Computed values

We ran r2SCAN+rVV10 on cubic LaAu<sub>5</sub> (space group F-43m, No. 216) and found that its magnetic moment is 0.00 μ_B/atom. When Bi1 F6 K1 Rb2 (space group C2/m) is calculated with HSE, the calculated VBM–CBM gap is 6.33 eV. When tetragonal rubidium hexabromotellurate is calculated with r2SCAN+rVV10, the pressure derivative of the average refractive index (dn/dP) is 71.68 10⁻³ per GPa, the stress-optical constant C<sub>max</sub> is 54.2 per TPa, the max. AOFM for longitudinal acoustic waves is 166.76 10⁻¹⁵ s³/kg and the maximum Brillouin figure of merit n⁷p²/(ρv) is 1201.6 10⁻⁹ m² s/kg. When cubic TlPb<sub>3</sub>Se<sub>3</sub>S (space group Pm-3m, No. 221) is calculated with linear response in PBEsol, the total EPC strength is 0.98. When γ''-NbNi3 (space group I4/mmm) (compare: structure) is calculated with GGA-PBEsol, the V<sub>PBEsol</sub> is 11.91 A^3/atom and the PBEsol formation energy is -0.322 eV/atom. Experimentally, it has a volume of 12.14 Å³/atom (diffraction). Experimentally, NbNi3 (Pmmn) has a formation enthalpy of -127.2 kJ/mol (powder, calorimetry). When hexagonal RbCdSb (space group P-6m2, No. 187) is calculated with r2SCAN+rVV10, the calculated Kane parameter E<sub>p</sub> for the transition across the lowest direct bandgap is 10.76 eV. When monoclinic Na<sub>4</sub>O(O<sub>2</sub>) (space group C2/m, No. 12) is calculated with r2SCAN+rVV10, the cell volume per atom is 13.4 A^3/atom. When cubic lithium tetrahydroborate (LiBH<sub>4</sub>) (space group F-43m, No. 216) is calculated with the Bethe-Salpeter equation for an X-ray absorption spectrum (on r2SCAN's bands), the BSE-calculated cross-section σ at the first peak of the lithium K-edge NEXAFS spectrum is 28.4 Mb. When orthorhombic Cs<sub>2</sub>ZnF<sub>4</sub> (space group Pnma, No. 62) is calculated with r²SCAN, the calculated density is 4.47 g/cm³, the energy above the lowest-energy combination of other phases is 32 meV/atom and the E<sub>coh</sub> per atom is 3.71 eV/atom. We ran HSE on Mn2SeS (space group P4/nmm) and found that its calculated direct band gap is 2.70 eV. When monoclinic Ba<sub>2</sub>Cu<sub>2</sub>ZrS<sub>5</sub> (space group C2/m, No. 12) is calculated with r2SCAN+rVV10 (remark: without LO-TO splitting), the maximum zone-center phonon frequency (no LO-TO splitting) is 342 cm⁻¹. When rhombohedral InSb<sub>2</sub>Se<sub>4</sub>Br (space group R3m, No. 160) is calculated with r2SCAN+rVV10, the calculated direct band gap is 0.89 eV. In experiments on InSb2Se4Br (C2/m), the band gap is 1.35 eV (UV-vis diffuse reflectance). We ran optB86b-vdW on trigonal SnSiP (space group P-3m1, No. 164) and found that its cell volume per atom is 22.7 A^3/atom. We ran HSE on rhombohedral thallium oxychloride (TlOCl) (space group R-3m, No. 166) and found that its calculated direct band gap is 2.02 eV. We ran r2SCAN+rVV10, from the Fermi surface on YAgBi2 (space group P4/nmm) and found that its ⟨ω<sub>p</sub>⟩ is 4.73 eV. We ran r²SCAN on hexagonal SmCd<sub>2</sub> (space group P6/mmm, No. 191) (remark: 4f moments left out) and found that its magnetic moment is 0.00 μ_B/atom. When Ba1 F4 N2 Th2 (space group I4/mmm) (temperature: 300) is calculated with Boltzmann equation in PET-MAD, on a structure that the potential relaxed and DFT didn't, the MLIP-BTE ⟨κ<sub>lat</sub>⟩ at 300 K is 3.94 W/m·K, the phonon thermal conductivity in the direction of highest conductivity at 300 K from Boltzmann transport calculations with an ML potential is 5.16 W/m·K, the lowest principal lattice thermal conductivity (LTC) at 300 K from a phonon BTE calculation with a machine learning potential (MLP) is 1.50 W/m·K, the ratio of κ<sub>L</sub> along the most conductive direction to that along the least conductive at 300 K (Boltzmann transport, ML interatomic potential) is 3.44, the average isotopically pure lattice thermal conductivity at 300 K (BTE, machine-learning potential) is 3.94 W/m·K and the MLIP-BTE average phonon linewidth normalized by frequency at 300 K is 3.9 %. When orthorhombic calcium azide (Ca(N<sub>3</sub>)<sub>2</sub>) (space group Fddd, No. 70) is calculated with r2SCAN, of the electrons alone, at long wavelengths, the index of refraction is 1.734 and the n<sub>max</sub> − n<sub>min</sub> is 0.388. When rhombohedral Pt<sub>3</sub>Se<sub>2</sub>I<sub>2</sub> (space group R3m, No. 160) is calculated with GGA-PBE, the magnetic moment is 0.00 μ_B/atom. We ran HSE on rhombohedral B<sub>3</sub>AsP<sub>2</sub> (space group R3m, No. 160) and found that its calculated VBM–CBM gap is 1.75 eV. We ran HSE on alpha-NaOH (space group Cmcm) and found that its calculated direct band gap is 4.92 eV. We ran r2SCAN+rVV10 on trigonal Rb<sub>2</sub>ThCl<sub>6</sub> (space group P-3m1, No. 164) and found that its magnetic moment is 0.00 μ_B/atom. We ran isotropic Eliashberg theory in PBEsol on cubic LiLuHg<sub>2</sub> (space group Fm-3m, No. 225) and found that its isotropic Eliashberg T<sub>c</sub> is 1.8 K. We ran r²SCAN on cubic Li<sub>2</sub>CuSb (space group F-43m, No. 216) and found that its formation energy from the elements is -0.48 eV/atom. We ran r2SCAN+rVV10 on Al23AsO36 (space group P1) and found that its formation energy from the elements is -3.23 eV/atom. We ran isotropic Eliashberg theory in PBEsol on Ti2MoCd (space group P4/mmm) and found that its isotropic Eliashberg T<sub>c</sub> is 0.9 K. When trigonal SrMg<sub>2</sub>F<sub>6</sub> (space group P-31m, No. 162) is calculated with r²SCAN, the calculated density is 3.39 g/cm³, the energy above the lowest-energy combination of other phases is 21 meV/atom and the E<sub>coh</sub> per atom is 5.11 eV/atom. We ran the learned potential PET-MAD, at its own relaxed structure and not DFT's on tetragonal Au<sub>2</sub>Zn<sub>2</sub>Sn (space group I4/mmm, No. 139) and found that its mean atomic volume of the MLFF-optimized structure is 18.64 A^3/atom, its MLIP formation energy (MLIP-relaxed structures) is -0.122 eV/atom and its ΔE<sub>MLIP</sub> vs. competing phases (all phases MLIP-relaxed) is 73 meV/atom. We ran r2SCAN+rVV10 on NaBO2 (space group Cmc21) and found that its calculated VBM–CBM gap is 4.78 eV. We ran r2SCAN+rVV10 on monoclinic sodium antimonite (NaSbO<sub>2</sub>) (space group C2/c, No. 15) and found that its magnetic moment is 0.00 μ_B/atom. We ran r2SCAN+rVV10 on tetragonal YAg<sub>2</sub> (space group I4/mmm, No. 139) and found that its magnetic moment is 0.00 μ_B/atom. We ran r2SCAN+D3 on tetragonal strontium disulfide (SrS<sub>2</sub>) (space group I4/mcm, No. 140) and found that its cell volume per atom is 23.6 A^3/atom.